Computed values

According to GFN1-xTB (tight binding), c-BAs has a V/N of 13 Å^3/atom. Experiment gives BAs (F-43m) a volume of 13.63 Å³/atom (diffraction).
At the r²SCAN level, α-Ge3N4 (+2% biaxial (0001) strain at constant perpendicular cell length) (remark: doubtful) shows a directionally averaged hole effective mass (harmonic mean) of 1.348 m0.